Computed values

GGA-PBEsol run on D03 Fe3Ga finished: average DOS within approximately ±0.4 eV of the Fermi level = 0.993 states/eV per atom, DOS spin polarization near EF = -24.50 %, max. atomic spin moment ms = 2.410 μ_B; vs experiment: ordered moment 2.5 μB (for Fe)
vdW-DF-cx run on Ru4IrNiAl6 (P4mm), neutral missing Ru atom (site 3 of 4), calculated in a cell of 48 atoms finished: average DOS within approximately ±0.4 eV of the Fermi level = 0.520 states/eV per atom